Computed values

formula  space group  system  method  remark  highest-frequency Γ mode without LO–TO splitting [1/cm]  measured
wurtzite gallium arsenide  P63mc  -2.4% biaxial strain in the (0001) plane  GGA-PBE  without LO-TO splitting  268  GaAs (P63mc): highest zone-centre phonon 267 cm⁻¹ (nanostructure, Raman scattering at room temperature)
orthorhombic TaW3N4  Pmm2  -  SevenNet-0 (machine-learned potential)  without LO-TO splitting  512  -